TlInSeCl6 (space group I-4, #82), uniaxial strain ∥ [001]: -2.4%, transverse dimensions constant
functional: GW (G0W0 from r²SCAN)
calculated minimum direct band gap: 4.027 eV

Mg3BeSe4 (space group P-43m, #215)
functional: LDA
mh* (harmonic average over directions): 0.510 m₀
modulus of rigidity (Hill average): 20.95 GPa
E_Hill: 56.09 GPa
highest phonon frequency at q = 0 for the cell used in the calculation: 452.8 cm-1
excess enthalpy over a mechanical mixture of F-43m MgSe and F-43m BeSe: 42.86 meV atom⁻¹
VRH Poisson's ratio: 0.339

AgCdICl2 (space group Cm)
functional: r2SCAN
cell volume per atom: 30.0 Å3/atom

wurtzite AlAs, -3.6% [0001] uniaxial strain
functional: HSE06
calculated band gap: 2.04 eV
experiment: unstrained AlAs (F-43m): band gap 2.17 eV (indirect, approximate)

LaPdNiZn (space group R3m, #160)
functional: PBEsol
DOS within ~0.2 eV of EF: 0.489 states/eV per atom
average Fermi velocity: 4.399 10⁵ m/s

NaCa2CsCl6 (space group R3, #146)
functional: LMBJ
remark: doubtful
mh* (harmonic average over directions): 3.539 m₀

Rb2TiCl6 (space group P-3m1)
functional: MGGAC
calculated minimum direct band gap: 2.695 eV

GeSi5 (space group Imm2, #44), -1.5% [010] uniaxial strain
functional: SOGGA11-X
calculated band gap: 2.56 eV

NiSi (space group I4_1/amd, #141)
functional: GAM
cell volume per atom: 10.6 Å3/atom
experiment: NiSi (Pnma): volume 12.10 Å³/atom (diffraction)

CaMgTl2BrCl5 (space group P1, #1), at 2 GPa
functional: r2SCAN
remark: without LO-TO splitting
highest Γ-point phonon frequency: 315 cm-1

h-TiAl2
functional: PBEsol+DMFT
maximum PM-phase persistent d-shell moment: 0.115 μB
largest instantaneous d-shell magnetic moment: 1.651 μB
effective mass enhancement: 1.159

Sc3CoAl3Ge2 (space group P-62m, #189), +1.5% (10-10) biaxial strain
functional: SevenNet-l3i5 (machine-learned potential)
cell volume per atom: 17.3 Å3/atom

phi-AgIn2 (space group I4/mcm)
functional: PBEsol
DOS within ~0.2 eV of EF: 0.399 states/eV per atom
isotropically averaged Drude plasma energy: 8.056 eV
Drude ħω_p (ab-plane component): 8.164 eV
Drude plasma frequency for light polarized along c: 7.836 eV
bulk resistivity × MFP, directional mean: 9.567 10⁻¹⁶ Ω m²
in-plane ρ0 × λ (⊥ c): 9.412 10⁻¹⁶ Ω m²

Al5N2P3 (space group R3m, #160)
functional: evGW@r²SCAN
calculated minimum direct band gap: 1.270 eV

CsLi3Cl4 (space group Cmmm, #65)
functional: r²SCAN+D3(BJ)
cell volume per atom: 23.1 Å3/atom

Ni2CuAl (space group P4/mmm)
functional: r²SCAN+rVV10
calculated band gap: 0.00 eV

FrBiBr6 (space group R-3, #148)
functional: HSE06
cell volume per atom: 40.7 Å3/atom

Ca3Cd (space group Pm-3m, #221)
functional: r²SCAN+SOC
remark: doubtful
average Fermi velocity: 3.200 10⁵ m/s

TiCu2Sb (space group P4/mmm, #123)
functional: r²SCAN+SOC
formation energy per atom: -0.16 eV/atom

SrMgPO4F (space group C2/c)
functional: HSE06
electron band mass: 0.46 m₀

Ga3BP4 (space group P-4m2, #115)
functional: HSE06
remark: without LO-TO splitting
highest Γ-point phonon frequency: 660 cm-1

BaCa2P2 (space group P-3m1, #164)
functional: PBEsol
calculated minimum direct band gap: 1.390 eV

VMnGa (space group I4mm)
functional: MACE-MPA-0 (machine-learned potential)
cell volume per atom: 13.0 Å3/atom

TaHfSi2P2 (space group P4mm, #99), in the unit cell of TaNbSi2P2
functional: PBEsol
mean nearest-neighbour (NN) spacing: 2.523 Å
average distance from the Hf site to its 9 nearest neighbors: 2.653 Å

SrTiO3 (space group P2_1/m, #11), -1.5% [001] uniaxial strain
functional: r2SCAN
static dielectric constant κ: 10.2
experiment: unstrained SrTiO3 (cubic, Pm-3m): static permittivity 300

CsAlTe2 (space group C2/c, #15)
functional: PBEsol
bulk modulus: 12 GPa

InAlAsSb (space group Pmm2)
functional: r²SCAN+D4
cell volume per atom: 28.3 Å3/atom

LaZn4In (space group Cmmm, #65)
functional: PBEsol
room-temperature resistivity: 18.7 uOhm cm

In4Sb3Bi (space group P-43m, #215), (001)-plane biaxial strain: +4.5%, cell clamped out of plane
functional: LDA+SOC
elastic strain energy: 36.92 meV atom⁻¹
average of the two in-plane principal stresses (tension taken as positive): 3.444 GPa

LuScS2BrCl (space group Pmm2, #25)
functional: SevenNet-l3i5+D3(BJ) (machine-learned potential)
formation energy per atom: -2.15 eV/atom

CdP2 (space group Pna2_1, #33), +2.4% (001) biaxial strain
functional: r2SCAN
elastic strain energy: 8.273 meV atom⁻¹
average of the two in-plane principal stresses (tension taken as positive): 2.318 GPa

Ga3BP3Sb (space group Amm2, #38)
functional: r2SCAN
DOS within ~0.2 eV of EF: 0.037 states/eV per atom